{"formula": "tetragonal Ag1 Ba4 Mg3", "sg": "P4/mmm, no. 123", "xc": "PBEsol", "lowest optical phonon at the zone centre (negative if imaginary) [cm⁻¹]": 35.04}
{"formula": "tetragonal Mn2 V1 Zn1", "sg": "P4/mmm, no. 123", "xc": "EV93", "remark": "doubtful", "density of states within about 0.2 eV of the Fermi level [states/eV per atom]": 0.392, "mean Fermi velocity [10⁵ m/s]": 2.131, "spin polarisation near the Fermi level [%]": -33.90, "largest spin moment on one atom [μB]": 2.177}
{"formula": "Mg3Se2Te", "sg": "Cc", "xc": "HSE06", "lattice constant a [Å]": 7.492, "lattice constant b [Å]": 12.99, "lattice constant c [Å]": 7.482, "density [g/cm³]": 3.465, "mean distance to the nearest neighbour [Å]": 2.613, "β of the conventional cell [°]": 109.3}
{"formula": "Na2CdGeO4", "sg": "I-4", "case": "neutral Ge-on-Cd antisite, 40-atom cell, from the pure elements", "xc": "HSE06", "remark": "doubtful: it includes the strain energy of another functional's geometry", "formation energy [eV]": 1.0}
{"formula": "tetragonal B2 Co1 Fe2", "sg": "P4/mbm, no. 127", "xc": "r2SCAN", "density of states within about 0.2 eV of the Fermi level [states/eV per atom]": 0.484, "spin polarisation near the Fermi level [%]": -45.51, "largest spin moment on one atom [μB]": 2.426}
{"formula": "monoclinic Pt2 Ti1 Zn2 (110) surface", "sg": "C2/m, no. 12", "case": "9.8 Å thick", "xc": "HSEsol", "work function [eV]": 5.0}
{"formula": "orthorhombic S2 Sc2 Te1 (010) surface", "sg": "Immm, no. 71", "case": "10.1 Å thick", "xc": "HISS", "calculated band gap [eV]": 2.5}
{"formula": "D024 ZrPt3", "sg": "P63/mmc, no. 194", "case": "substitutional Ta on the Zr site (Ta_Zr) (site 2 of 2), on 1 of 8 sublattice sites", "xc": "r2SCAN", "substitution energy [eV]": 1.9}
{"formula": "CrB-type LaGa", "xc": "rev-vdW-DF2", "density of states within about 0.2 eV of the Fermi level [states/eV per atom]": 1.032, "mean Fermi velocity [10⁵ m/s]": 2.312}
{"formula": "tetragonal C4 Ti3 W1", "sg": "I4/mmm, no. 139", "case": "substitutional Re on the W site (Re_W), on 1 of 4 sublattice sites", "xc": "LDA", "remark": "doubtful: it includes the strain energy of another functional's geometry", "substitution energy [eV]": 0.9}
{"formula": "rhombohedral La8 N1 P3 S3", "sg": "R-3m, no. 166", "case": "substitutional Te on the S site (Te_S), on 1 of 6 sublattice sites", "xc": "BEEF-vdW", "density of states within about 0.4 eV of the Fermi level [states/eV per atom]": 0.669}
{"formula": "orthorhombic Co1 Ge4 La2 Pt1 (010) surface", "sg": "Amm2, no. 38", "case": "10.7 Å thick", "xc": "HSE06", "density of states within about 0.2 eV of the Fermi level [states/eV per atom]": 0.427}
{"formula": "monoclinic Pd8 S1 Si2 (110) surface", "sg": "C2/m, no. 12", "case": "11.5 Å thick", "xc": "PBEsol", "density of states within about 0.2 eV of the Fermi level [states/eV per atom]": 0.494}
{"formula": "CsBH4", "sg": "F-43m", "case": "(001) surface, 7.2 Å film", "xc": "GW (G0W0 from r²SCAN)", "remark": "doubtful", "calculated smallest direct gap [eV]": 9.021}
{"formula": "rhombohedral Au3 Pt1 (11-20) surface", "sg": "R-3m, no. 166", "case": "7.1 Å thick", "xc": "LDA", "remark": "doubtful", "density of states within about 0.2 eV of the Fermi level [states/eV per atom]": 0.507}
{"formula": "monoclinic ordered Sr0.5Ca0.5UO4", "sg": "P2/m, no. 10", "case": "neutral O-site vacancy (V_O) (site 2 of 4), 24-atom host supercell", "xc": "PBEsol", "calculated widest gap near the Fermi level [eV]": 2.262, "calculated gap between filled and empty levels [eV]": 0.000}
{"formula": "hexagonal Ca1 Ge1 Zn1", "sg": "P-6m2, no. 187", "xc": "PBEsol", "calculated band gap [eV]": 0.0}
{"formula": "CaMg6In4", "sg": "P-6m2", "xc": "SCAN+rVV10", "density of states within about 0.4 eV of the Fermi level [states/eV per atom]": 0.355}
{"formula": "trigonal Ba1 O6 Pd1 Sb1 (11-20) surface", "sg": "P312, no. 149", "case": "7.9 Å thick", "xc": "PBEsol", "work function [eV]": 6.5}
{"formula": "monoclinic Ir1 Sb5 Zr10", "sg": "C2, no. 5", "xc": "HSE06", "density of states within about 0.4 eV of the Fermi level [states/eV per atom]": 0.565}
{"formula": "hexagonal C2 Ge1 Hf4 S1", "sg": "P-6m2, no. 187", "case": "neutral interstitial C (C_i), 32-atom host supercell", "xc": "PBEsol", "density of states within about 0.4 eV of the Fermi level [states/eV per atom]": 0.245}
{"formula": "Cd5ZnS4Se2", "sg": "Pmm2", "xc": "Stillinger-Weber (force field)", "volume [Å³ per atom]": 25}
{"formula": "orthorhombic ordered Cd0.25Hg0.75Se", "sg": "Pmn21, no. 31", "case": "substitutional Te on the Se site (Te_Se) (site 1 of 3), on 1 of 16 sublattice sites", "xc": "r2SCAN", "lattice constant a [Å]": 8.739, "lattice constant b [Å]": 7.594, "lattice constant c [Å]": 7.178, "mean distance from the doped site to its 4 nearest neighbours [Å]": 2.812, "change in volume per atom [%]": 1.177}
{"formula": "trigonal Si2 Ta1", "sg": "P3212, no. 153", "case": "substitutional Co on the Ta site (Co_Ta), on 1 of 9 sublattice sites", "xc": "r2SCAN", "substitution energy [eV]": 2.4}
{"formula": "V6RhGa", "sg": "Pm-3", "case": "Ag substituting for Rh, 1 in 4", "xc": "HSE06", "substitution energy [eV]": 3.3}
{"formula": "orthorhombic Bi1 O3 Sc1", "sg": "Pnma, no. 62", "xc": "r²SCAN+D3(BJ)", "formation energy [eV per atom]": -2.6}
{"formula": "Zr6Mn7", "sg": "R-3m", "case": "(10-11) surface, 12.5 Å film", "xc": "PBEsol", "surface energy [J/m²]": 2.5}
{"formula": "monoclinic ordered Cd0.75Zn0.25S0.75Se0.25 (010) surface", "sg": "Cm, no. 8", "case": "4.1 Å thick", "xc": "HSE06", "calculated band gap [eV]": 3.4}
{"formula": "tetragonal Cu2 Si2 Y1 (100) surface", "sg": "I4/mmm, no. 139", "case": "5.9 Å thick", "xc": "HSE06", "work function [eV]": 4.2}
{"formula": "tetragonal Ag1 Mg1 Sn2 Sr1", "sg": "I-4m2, no. 119", "xc": "r²SCAN+D3(BJ)", "density of states within about 0.2 eV of the Fermi level [states/eV per atom]": 0.209}
{"formula": "tetragonal In1 Ni6 Sn1", "sg": "P4/mmm, no. 123", "xc": "r2SCAN", "density of states within about 0.4 eV of the Fermi level [states/eV per atom]": 0.722, "spin polarisation near the Fermi level [%]": -39.94, "largest spin moment on one atom [μB]": 0.283}
{"formula": "rhombohedral K4 P2 Zn1", "sg": "R-3m, no. 166", "xc": "PBEsol", "lattice constant a [Å]": 5.580, "lattice constant c [Å]": 25.94, "density [g/cm³]": 2.021, "mean distance to the nearest neighbour [Å]": 2.811, "mean distance from K to its 9 nearest neighbours [Å]": 3.558, "measured": "a = 5.664, c = 26.101 Å (diffraction)"}